MoSi$_{3}$C$_{4}$ (P3m1) / MACE-MPA-0 (machine-learned potential) / polycrystalline shear modulus in the Voigt-Reuss-Hill approximation: 102.8 GPa / Hill-averaged Young's modulus: 260.5 GPa / elastic constant C$_{11}$: 343.7 GPa / elastic constant C$_{12}$: 98.80 GPa / elastic constant C$_{13}$: 105.1 GPa / elastic constant C$_{33}$: 378.9 GPa
Ba2OTe (P3m1) / PBE / softest optical mode frequency at q = 0 (negative if unstable): 24.31 cm^-1 / ⟨ε$_{∞}$⟩: 4.637
ScTi$_{3}$N$_{4}$ (Pm-3m) / PET-OMat-S (machine-learned potential) / V/N: 10.0 Å^3/atom
HgCuAs (P4/nmm), at 3 GPa / PBEsol / calculated band gap E$_{g}$: 0.00 eV
Cd5Zn5S2Se8 (Cm) / Stillinger-Weber (force field) / polycrystalline shear modulus in the Voigt-Reuss-Hill approximation: 32.11 GPa / Hill-averaged Young's modulus: 82.42 GPa
Cu$_{2}$CoGa (Fm-3m) / SCAN / near-Fermi-level density of states (DOS, window half-width ≈ 0.2 eV): 0.954 states/eV per atom / average electron speed at the Fermi level: 2.763 10⁵ m/s / spin polarization around the Fermi energy: -68.11 % / maximum local spin moment: 1.518 μB
CrMoN$_{2}$ (Pmm2) / PBE / heat of formation: -0.39 eV/atom
CoIr$_{3}$Ni$_{2}$Si$_{3}$ (P3m1) / LDA / magnetic moment: 0.08 μB per atom
rock-salt ZnS (Fm-3m) / PET-MAD-S 1.6+D3(BJ) (machine-learned potential) / V/N: 15.9 Å^3/atom [lab value: ZnS (4-layer polytype, P63mc): volume 19.81 Å³/atom (diffraction)]
Mg$_{3}$Zn$_{4}$O$_{7}$ (Imm2) / rigid-ion Morse (force field) / K$_{0}$: 138 GPa
ordered Sn$_{0.2}$Si$_{0.8}$C (R3m) / PBE / heat of formation: 0.05 eV/atom
Li$_{4}$InGe (P-6m2) / PET-MAD-S 1.6 (machine-learned potential) / heat of formation: -0.26 eV/atom